DFT results

| Crystal | Symmetry | System | Functional | Remark | Result | experiment |
|---|---|---|---|---|---|---|
| monoclinic Pb$_{2}$Nb$_{2}$O$_{3}$(SeO$_{3}$)$_{4}$ | C2/c, no. 15 | at the r²SCAN equilibrium geometry | r²SCAN0 | - | calculated band gap E$_{g}$ 4.83 eV | Pb2Nb2O3(SeO3)4 (monoclinic): band gap = 3.15 eV |
| Ba4Ga4SnSe12 | P-421c | - | B3LYP | - | cell length a 14.089 Å; c-axis length 6.657 Å | a = 13.607, c = 6.51 Å (tetragonal) |
| orthorhombic BaSm$_{2}$ZnO$_{5}$ | Pnma, no. 62 | - | GGA-PBE | of the electrons alone, at long wavelengths | refractive index (RI) 2.16; birefringence 0.0337 | - |
| monoclinic CdP$_{4}$ | P2$_{1}$/c, no. 14 | - | revTPSS | - | cell length a 5.280 Å; b 5.156 Å; c-axis length 7.627 Å; angle between the a and c axes 98.98 deg | a = 5.27, b = 5.19, c = 7.66 Å (X-ray diffraction, on the paper's own axes) |